We ran MACE-MPA-0 (machine-learned potential) on BrCINPSr2 in No. 6 and found that its average volume per atom is 29.1 A^3/atom. When brownmillerite In2O5Sr2 in No. 46 is calculated with r²SCAN, the average volume per atom is 15.7 A^3/atom. In experiments on In2O5Sr2 (Ima2), the volume is 15.46 Å³/atom (diffraction). We ran r2SCAN+rVV10 on Ag3Ba3CaPd3Sr2 in No. 5 (biaxially strained by -1% in the (100) plane) and found that its average volume per atom is 29.4 A^3/atom. When AlAuNiPd3 in No. 187 is calculated with GGA-PBEsol, the average volume per atom is 14.4 A^3/atom. We ran PET-MAD-S 1.6+D3(BJ) (machine-learned potential) on C5H4N2O3S2 in No. 2 (0.5 GPa) (remark: doubtful: it relaxed to a cell whose proportions differ from the given one's by over 8%) and found that its average volume per atom is 10.6 A^3/atom. Experimentally, C5H4N2O3S2 (P-1) at ambient pressure has a volume of 11.38 Å³/atom (293 K, diffraction). When Ba6MoWO12 in R-3 (-1% biaxial strain in the (10-10) plane) is calculated with PET-MAD-S 1.6 (machine-learned potential), the average volume per atom is 18.2 A^3/atom. When V2CrSi6 in C222 (+1% biaxial strain in the (100) plane) is calculated with r²SCAN, the average volume per atom is 12.4 A^3/atom. We ran r²SCAN on IrMoO5 in No. 38 (8 GPa) and found that its average volume per atom is 12.6 A^3/atom. We ran r²SCAN on Fe2Pd2Ni5 in C2/m (-1.5% biaxial strain in the (010) plane) and found that its average volume per atom is 11.8 A^3/atom. When C2H8N4O3 in No. 14 (1.5 GPa) is calculated with r2SCAN+D4, the average volume per atom is 7.8 A^3/atom. When C2H8N4O3 (P21/c) at ambient pressure is measured, the volume is 8.65 Å³/atom (293 K, diffraction). When AlCoHgRh in No. 216 is calculated with MACE-MPA-0 (machine-learned potential), the average volume per atom is 14.9 A^3/atom. We ran r2SCAN+D3(BJ) on BiC2Cl4N3 in No. 63 and found that its average volume per atom is 20.3 A^3/atom. We ran HSE06+D3 on C3H2F6O4S2 in P21 (at 2 GPa) and found that its average volume per atom is 11.2 A^3/atom. Experimentally, C3H2F6O4S2 (P21) at ambient pressure has a volume of 13.13 Å³/atom (294 K, diffraction). We ran GGA-PBEsol on K2NiF4-type Ca2GeO4 (+1% uniaxial deformation along [110]) and found that its average volume per atom is 11.7 A^3/atom. As measured, unstrained Ca2GeO4 (Pnma) has a volume of 14.46 Å³/atom (295 K, diffraction). We ran BEEF-vdW on As2Ga3P in No. 12 (C2/m chemical order, 50% hetero-pairs) and found that its average volume per atom is 19.1 A^3/atom. When O4PbSr2 in No. 139 is calculated with vdW-DF-C09, the average volume per atom is 16.5 A^3/atom. Experiment gives O4PbSr2 (Pbam) a volume of 15.47 Å³/atom (diffraction). We ran PBE+U on As2CoLiO7 in No. 5 and found that its average volume per atom is 11.9 A^3/atom. When Cu2HgS4Si in No. 121 (8 GPa) is calculated with r²SCAN, the average volume per atom is 17.7 A^3/atom. We ran OFR2 on Sc2C in P-3m1 (-2.25% biaxial strain in the (0001) plane) and found that its average volume per atom is 17.0 A^3/atom. We ran GGA-PBEsol on PuIn2 in Fd-3m and found that its average volume per atom is 24.5 A^3/atom. We ran GGA-PBEsol on Fe5Pt3 in I-4m2 and found that its average volume per atom is 12.9 A^3/atom. When AgMgSc2 in No. 63 is calculated with r²SCAN, the average volume per atom is 21.4 A^3/atom. When Ir2MgO6 in No. 65 is calculated with r²SCAN, the average volume per atom is 10.7 A^3/atom. When Ga2SSe2 in No. 9 is calculated with optB88-vdW, the average volume per atom is 25.0 A^3/atom.